Computed values

* Sn (space group Fm-3m): DFT (PBE) theoretical band-gap energy 0.00 eV [lab value: Sn (Fd-3m): band gap 0 eV (at an unstated temperature)]
* Hg2MgSe6Zn3 (space group Cc, No. 9): HSE06@PBE theoretical band-gap energy 1.47 eV
* SnSSe (space group C2/m): PBE+D3(BJ) theoretical band-gap energy 0.72 eV [lab value: SnSSe (alloy, P-3m1): band gap 1.59 eV (nanostructure, diffuse reflectance)]
* CdH4Zn (space group Cmmm, No. 65), in the MgZnH4 lattice: RPBE theoretical band-gap energy 0.49 eV